First-principles data

tetragonal BiLiCa (P4/nmm) by PET-OMat-S (machine-learned potential) => bulk modulus 31 GPa
tetragonal Al₅Ni₃Pt₂ (P4/mmm) by PBEsol => calculated band gap 0.00 eV
L10 FeNi (P4/mmm) by LAK (remark: not the ground state; doubtful: it relaxed to a cell whose proportions differ from the given one's by over 8%) => net magnetic moment 0.00 μB/atom; vs experimental value: FeNi (alloy, Fm-3m): saturation moment per atom 1.64 μB (magnetic induction)
orthorhombic Cu₇Pt₅ (Cmmm) by PBEsol => elastic Debye temperature 281.7 K
LaRuFeSi2 (I-4m2) by PBEsol => bulk modulus 131 GPa
monoclinic Cu₇Co₃ (Cm) by HSE06 => calculated band gap 0.00 eV
TiV3In2Ge2 (P3m1) by r2SCAN+rVV10 => volume 17.5 Å³/atom
Ti5Al2C2N (R-3m) by PBEsol => volume 12.6 Å³/atom
monoclinic Bi₈TeSe₃S₂ (Pm) by rev-vdW-DF2 => volume 30.6 Å³/atom
cubic Rh₇Au (Fm3̄m), -2.4% strain applied along the [110] axis by LDA => density of states within about 0.2 eV of the Fermi level 1.657 states/eV per atom
Cr (Im-3m) by LDA => calculated band gap 0.00 eV; vs experimental value: band gap 0 eV (bcc, a metal, no gap)
tetragonal ZnIr₄Ca₂Si₃ (P4̄m2) by optB88-vdW (remark: doubtful: it includes the strain energy of another functional's geometry) => formation energy -0.81 eV/atom
pyrite-type lead(IV) oxide, (001)-plane biaxial strain: -1% by r²SCAN => density 10.31 g/cm³, mean distance to the nearest neighbour 2.178 Å, shortest distance from Pb to its first shell of neighbours 2.178 Å, longest distance from Pb to its first shell of neighbours 2.203 Å, strain normal to the (001) plane 1.093 %; vs experimental value: unstrained PbO2 (P42/mnm): density 9.37 g/cm³ (298 K)
trigonal Mg₂Pb₂SSe₃ (P3m1) by PET-OMAD-S (machine-learned potential) => formation energy -0.74 eV/atom
orthorhombic Cu₂SrSiSe₄ (I222) by LDA => volume 21.5 Å³/atom
monoclinic C₆Br₆ (P2₁/c) by CHGNet 0.3.0+D3(BJ) (machine-learned potential) (remark: doubtful: it relaxed to a cell whose proportions differ from the given one's by over 8%) => volume 20.4 Å³/atom
tungsten disulphide, freestanding sheet, -0.5% in-plane biaxial strain by PBEsol => energy relative to the unstrained cell 0.971 meV/atom, mean in-plane stress, positive in tension -0.952 N/m
tetragonal ZnFe₂Co (P4mm) by PBEsol+SOC => net magnetic moment 1.49 μB/atom
NbVF6 (I4/mmm), +1% biaxial strain in the (110) plane by PBEsol => strain normal to the (110) plane -0.142 %
cubic cadmium sulphide (F4̄3m) by HSE06 => calculated band gap 2.10 eV; vs experimental value: band gap 2.4 eV (zincblende, 300 K, direct)
KSbF6 (R-3) by PBEsol => volume 15.7 Å³/atom
Ta6InBi (Pm-3) by HSE12s => calculated band gap 0.00 eV
tetragonal Al₂PdFe (P4/mmm) by PBEsol+SOC => calculated band gap 0.00 eV
ZnPb3O4 (Amm2) by mBJ (remark: doubtful) => hole mass (harmonic mean over directions) 2.334 m_e
trigonal Zn₃Hg₃Se₄Te₂ (P3m1), (0001)-plane biaxial strain: +2% by r²SCAN => volume 28.7 Å³/atom
trigonal silicon disulfide (P3̄m1), lattice fixed to that of SiSe₂ by HSE06+D3(BJ) => calculated band gap 2.04 eV
tetragonal InRu₂Y₃ (P4/mmm), +1% strain applied along the [100] axis by PET-MAD-S 1.6 (machine-learned potential) => volume 21.8 Å³/atom
monoclinic AsSbSeTe₂ (C2), at 3 GPa by PBEsol => volume 25.7 Å³/atom
tetragonal Cu₅Pt₃ (I4̄m2) by PBEsol => calculated band gap 0.00 eV
monoclinic chromium selenide bromide (C2/m), lattice fixed to that of CrTeBr by HSE06 => calculated band gap 1.79 eV
rhombohedral OsCdCl₆ (R3̄) by SevenNet-0 (machine-learned potential) => formation energy -0.69 eV/atom
monoclinic ZnLi₂SiS₂Te₂ (C2) by PET-OMat-S (machine-learned potential) => bulk modulus 36 GPa